DFT results

With PBE+D3(BJ), we obtain for an ultrathin sheet of Sb₂SeTe₂ (R3̄m, #166) (layer number N = 1) an enthalpy of formation of -0.07 eV atom⁻¹. With LDA, we obtain for 2H-SiC (P63mc) a computed largest energy gap near the Fermi level of 2.158 eV and a computed highest occupied to lowest unoccupied eigenvalue gap of 2.158 eV. Experimentally, SiC (P63mc) has a band gap of 3.33 eV (2H, indirect, exciton gap). Calculations on the (001) surface of PdNiSi2 (P21/m) (11.7 Å film) with LDA (remark: doubtful: it includes the strain energy of another functional's geometry) yield a surface energy γ of 2.16 J/m^2. With GGA-PBEsol, we obtain for the Nᵢ⁰ defect in Sn₆CuAu₅ (R3̄, #148) (24-site supercell, all Δμ = 0 relative to the elemental phases) a formation energy E_f of 1.82 eV. Calculations on the Ti_Zr defect (3-fold site) in WZrN₂ (P3, #143) (site fraction 1/9) with PET-OMat-S+D3(BJ) (machine-learned potential) yield a substitution energy of 0.06 eV. Calculations on Cu₉Ni (P6̄m2, #187) with r²SCAN yield an enthalpy of formation of 0.01 eV atom⁻¹. Calculations on an ultrathin sheet of SnZrS₂Se₂ (Pm, #6) (3 ML) with GGA-PBEsol (remark: doubtful) yield an electron work function of 6.04 eV. With PET-OMat-S (machine-learned potential), we obtain for hexagonal close-packed La a volume of 37.6 A^3/atom. When La (Fm-3m) is measured, the volume is 37.13 Å³/atom (diffraction).